{"formula": "Pb2HgZnS4", "sg": "No. 160", "xc": "HSE06", "calculated Eg [eV]": 1.51}
{"formula": "UB2C", "sg": "R-3m", "xc": "HSE06", "calculated Eg [eV]": 0.00, "lab value": "band gap 0 eV (β, rhombohedral, a metal, no gap)"}
{"formula": "CoPt7", "sg": "Fm-3m", "case": "-1% biaxial strain in the (001) plane", "xc": "HSE06", "calculated Eg [eV]": 0.00}
{"formula": "LiLuNiGe", "sg": "No. 216", "xc": "PBEsol", "calculated Eg [eV]": 0.62}
{"formula": "C14H10N4O4", "sg": "No. 2", "xc": "r2SCAN0", "calculated Eg [eV]": 5.25}
{"formula": "W2VS4Te2", "sg": "No. 156", "xc": "HSE06+D3(BJ)", "calculated Eg [eV]": 0.00}
{"formula": "Ca2OF2", "sg": "No. 164", "xc": "TASK", "calculated Eg [eV]": 7.02}
{"formula": "Cs2CuTe2", "sg": "No. 12", "case": "on the lattice of Cs2PdTe2", "xc": "HSE06", "calculated Eg [eV]": 0.00}
{"formula": "SrLaAsSe", "sg": "No. 5", "xc": "SOGGA11", "calculated Eg [eV]": 0.33}
{"formula": "Sb3S2", "sg": "No. 139", "xc": "HSE03+SOC", "calculated Eg [eV]": 0.00}
{"formula": "ZnInGaSe3Te", "sg": "No. 1", "case": "-2.4% uniaxial strain along [100]", "xc": "revM06", "calculated Eg [eV]": 3.41}
{"formula": "Ni4AgSe8", "sg": "No. 216", "case": "+1.6% uniaxial strain along [111]", "xc": "PBEsol", "calculated Eg [eV]": 0.00}
{"formula": "PtPdSi", "sg": "No. 216", "xc": "LAK", "calculated Eg [eV]": 0.00}
{"formula": "Hf2SnSSe5", "sg": "No. 156", "case": "+2% biaxial strain in the (0001) plane", "xc": "r2SCAN0", "calculated Eg [eV]": 2.10}
{"formula": "C12H14Cl2N2O8", "sg": "No. 2", "case": "at 4.5 GPa", "xc": "r2SCAN+rVV10", "calculated Eg [eV]": 3.64}
{"formula": "MnCoBi3", "sg": "Cmmm", "xc": "AM05", "calculated Eg [eV]": 0.00}
{"formula": "antipolar orthorhombic zirconium(IV) oxide", "case": "-0.8% biaxial strain in the (001) plane", "xc": "GW (G0W0 from HSE06)", "calculated Eg [eV]": 5.81, "lab value": "unstrained ZrO2 (P21/c): band gap 5.5 eV"}
{"formula": "InGeSb", "sg": "No. 8", "xc": "AM05", "calculated Eg [eV]": 0.00}
{"formula": "rock salt cadmium monoxide", "case": "+2% biaxial strain in the (110) plane", "xc": "MS2", "calculated Eg [eV]": 0.00, "lab value": "CdO (Fm-3m): optical gap 2.29 eV (polycrystal, direct, Burstein-shifted, electron concentration 0.9 to 1.6e20 cm-3, photocurrent quantum yield spectra)"}
{"formula": "PbHfS3", "sg": "R3c", "xc": "HSE06", "calculated Eg [eV]": 1.91}
{"formula": "Sn3PbO8", "sg": "No. 6", "case": "+2% biaxial strain in the (001) plane", "xc": "HSE06", "calculated Eg [eV]": 1.61}
{"formula": "Ba3Mg3In2Ga", "sg": "No. 189", "case": "+1% biaxial strain in the (11-20) plane", "xc": "HSE03", "calculated Eg [eV]": 0.00}
{"formula": "CO2 (carbon dioxide)", "sg": "No. 136", "case": "at 4 GPa", "xc": "HLE16", "calculated Eg [eV]": 7.74}
{"formula": "RbKNaSb", "sg": "No. 186", "xc": "HSE06", "calculated Eg [eV]": 0.85}
{"formula": "BaCoSn3", "sg": "No. 107", "case": "+2.4% shear strain between [110] and [001]", "xc": "r2SCAN", "calculated Eg [eV]": 0.00}
{"formula": "Cu2SnAs2", "sg": "No. 122", "xc": "PBEsol", "calculated Eg [eV]": 0.00}
{"formula": "HfSnPtSe6", "sg": "No. 146", "case": "at 4 GPa", "xc": "HSE12", "calculated Eg [eV]": 1.09}
{"formula": "B19 WIr", "sg": "No. 51", "case": "+2.4% uniaxial strain along [001], other dimensions held", "xc": "HSE06", "calculated Eg [eV]": 0.00}
{"formula": "Mg2Al2CdS6", "sg": "No. 12", "xc": "RS-DDH", "calculated Eg [eV]": 2.88}
{"formula": "Sc2RuNi", "sg": "P4/mmm", "xc": "PBEsol+SOC", "calculated Eg [eV]": 0.00}
{"formula": "Ca2ZrSnS6", "sg": "P21/c", "case": "+1.6% biaxial strain in the (001) plane, other dimensions held", "xc": "HSE06@PBE", "calculated Eg [eV]": 1.43}
{"formula": "MnV2B4", "sg": "No. 71", "case": "on the lattice of MnFe2B4", "xc": "HSE06", "calculated Eg [eV]": 0.00}